Simulation summary

barium strontium gallium oxide BaSr₂GaO (P4/mmm) / HSE06 / theoretical VBM–CBM gap: 0.00 eV
ordered Ba₀.₂₅Ca₀.₇₅Te (P4/mmm) / LDA (remark: without LO-TO splitting) / highest-frequency Γ mode without LO–TO splitting: 208 1/cm
zirconium monotelluride (ZrTe) (I4₁md) / PBEsol / atomic volume: 23.5 Å^3/atom [expt.: ZrTe (P-6m2): volume = 23.68 Å³/atom (diffraction)]
titanium palladium germanide TiPdGe (P6̄2m), +1% strain along the [112̄0] axis, no transverse cell relaxation / r2SCAN (remark: without LO-TO splitting) / highest-frequency Γ mode without LO–TO splitting: 255 1/cm